Calculated properties

According to vdW-DF2, CoSiP₂ (C2) has a theoretical energy gap of 0.00 eV. At the HSE06 hybrid DFT level, Ba₃Ga₂O₆ (barium gallium oxide) (I4/mmm) (remark: doubtful: it includes the strain energy of another functional's geometry) shows an enthalpy of formation of -2.36 eV atom⁻¹. According to SevenNet-l3i5 (machine-learned potential), HfMoGe (hafnium molybdenum germanide) (Pnma) (+1% uniaxial strain along [010]) (remark: without LO-TO splitting) has a highest Γ-point phonon frequency of 269 1/cm. At the r2SCAN+SOC level, Cu3Ge (Pm-3m) shows an enthalpy of formation of 0.03 eV atom⁻¹. According to PET-OMat-S (machine-learned potential), CdPd₅As (cadmium palladium arsenide) (P4/mmm) has a V/N of 16.6 Å3/atom. At the r2SCAN+D3(BJ) level, LiAgGa₂Te₄ (lithium silver gallium telluride) (I4̄2m) (remark: doubtful: it includes the strain energy of another functional's geometry) shows an enthalpy of formation of -0.49 eV atom⁻¹. At the r2SCAN meta-GGA level, Cd2SnO4 (Pbam) (+2.25% uniaxial strain along [001]) shows an elastic strain energy of 4.117 meV atom⁻¹ and an applied uniaxial stress (σ > 0 for tension) of 4.557 GPa. According to r2SCAN meta-GGA, WNi₄ intermetallic (R3̄m) (on the lattice of WPd4) has a wavenumber of the lowest-lying optical phonon at the Brillouin zone centre (negative if imaginary) of 42.86 1/cm. According to HSE06 hybrid DFT, ordered Hg₀.₅Zn₀.₅Se (P3m1) has a theoretical energy gap of 0.61 eV. According to SevenNet-0 (machine-learned potential), Pb3Se4 (Pbam) has a V/N of 31.5 Å3/atom. According to r2SCAN meta-GGA, Na2LaBiS4 (P2/m) has a distance from lanthanum to the closest atom in its first coordination shell of 2.883 Å and a distance from lanthanum to the furthest atom in its first coordination sphere of 2.894 Å. According to HSE06 hybrid DFT, MgSnP₂ (magnesium tin phosphide) (I4̄2d) (+3.6% uniaxial strain along [110]) has a theoretical minimum direct band gap of 1.952 eV. At the WC level, SrCu₂Sn₂ intermetallic (C2/m) shows an electronic DOS in a window of about ±0.2 eV centered on the Fermi energy of 0.409 states/eV per atom. According to rev-vdW-DF2, Zr6MoW3 (Amm2) has an electronic DOS in a window of about ±0.2 eV centered on the Fermi energy of 1.461 states/eV per atom. According to SevenNet-l3i5 (machine-learned potential), Li₂MnSnSe₄ (lithium manganese tin selenide) (I4̄) has an enthalpy of formation of -0.77 eV atom⁻¹. At the DFT-LDA level, wurtzite ZnTe (P63mc) (+2.25% shear strain between [1-100] and [11-20]) shows a theoretical energy gap of 0.98 eV. Experimentally, ZnTe (P63mc) has a band gap of 2.3 eV (nanostructure, micro-photoluminescence of single nanowires at room temperature). At the DFT (PBEsol) level, SnSiC (P3̄m1) (+3% uniaxial strain along [1-100]) shows an electronic DOS in a window of about ±0.2 eV centered on the Fermi energy of 0.138 states/eV per atom, an elastic strain energy of 8.060 meV atom⁻¹ and an applied uniaxial stress (σ > 0 for tension) of 4.735 GPa. According to r2SCAN meta-GGA, α-PbO2-type SnO2 (Pbcn) (+2.4% biaxial strain in the (001) plane) has an elastic strain energy of 13.33 meV atom⁻¹ and a mean biaxial stress (tension positive) of 7.230 GPa. According to r2SCAN meta-GGA, NaBeAs (P-6m2) has an orientationally averaged effective hole mass (harmonic average) of 0.538 m0 and a structural energy difference relative to the P63/mmc form of 24.03 meV atom⁻¹. According to BEEF-vdW, NbTaSi₂C₄ (P3m1) has a V/N of 12.4 Å3/atom. At the DFT (PBEsol) level, NaBiSe2 (R-3m) shows a V/N of 26.4 Å3/atom. At the r2SCAN meta-GGA level, rhombohedral LaCuO₃ (-1% biaxial strain in the (10-10) plane) (remark: without LO-TO splitting) shows a highest Γ-point phonon frequency of 607 1/cm. At the r2SCAN+rVV10 level, Ni₆In₅Sn intermetallic (R32) shows a V/N of 17.0 Å3/atom. According to vdW-DF, Hf2TaMoS4Se4 (C2/m) (remark: not the ground state) has an electronic DOS in a window of about ±0.4 eV centered on the Fermi energy of 0.369 states/eV per atom, a spin polarization near EF of 18.86 % and a maximum atom-resolved spin moment of 1.707 μB. According to SevenNet-0 (machine-learned potential), Cu₃SbTe₄ (P4̄3m) has a νH of 0.417, a polycrystalline longitudinal sound velocity of 3.037 km/s, a shear sound speed (polycrystalline) of 1.143 km/s and a ΘD (elastic) of 125.6 K. According to WC, HfRu₂Sb (hafnium ruthenium antimonide) (P4/mmm) has an electronic DOS in a window of about ±0.2 eV centered on the Fermi energy of 0.384 states/eV per atom and a mean Fermi speed of 4.253 10⁵ m/s. At the DFT (PBEsol) level, TiWMoIr intermetallic (F4̄3m) shows an electronic DOS in a window of about ±0.2 eV centered on the Fermi energy of 0.741 states/eV per atom, a mean Fermi speed of 3.653 10⁵ m/s, an arithmetic mean of the Voigt and Reuss shear moduli of 122.0 GPa, a VRH Young's modulus of 319.2 GPa, an elastic stiffness c11 of 440.4 GPa and an elastic stiffness c12 of 196.0 GPa. At the DFT (PBEsol) level, orthorhombic tridymite (silica) (C222₁) shows a total (electronic + ionic) dielectric constant of 4.0. Measurements on SiO2 (phase not stated) find a static permittivity of 3.9. According to DFT (PBEsol), Li₂ZnGeTe₄ (I4̄) has a V/N of 29.1 Å3/atom. At the DFT (PBEsol) level, rock-salt rubidium chloride shows an arithmetic mean of the Voigt and Reuss shear moduli of 8.39 GPa, a VRH Young's modulus of 21.52 GPa, an elastic stiffness c11 of 38.82 GPa, an elastic stiffness c12 of 5.40 GPa, an elastic stiffness c44 of 5.08 GPa and a νH of 0.283. Measurements on RbCl (Fm-3m) find a shear modulus of 7.4 GPa (polycrystal, 298 K), a Young's modulus of 19.73 GPa (NaCl structure, polycrystal, 298 K, Voigt-Reuss-Hill average of single-crystal constants, from single-crystal elastic constants), a C11 of 36.45 GPa (rock salt, single crystal), a C12 of 6.1 GPa (rock salt, single crystal), a C44 of 4.68 GPa (cubic, single crystal, 300 K) and a Poisson's ratio of 0.29 (cubic, polycrystal, 293 K). At the r2SCAN meta-GGA level, antifluorite lithium oxide (remark: without LO-TO splitting) shows a highest Γ-point phonon frequency of 546 1/cm. Experiment gives it a highest zone-centre phonon of 520 cm⁻¹ (antifluorite, powder, Raman spectroscopy). According to DFT-LDA, Sr₂PBr (I4₁/amd) (remark: doubtful) has a total (electronic + ionic) dielectric constant of 13.4.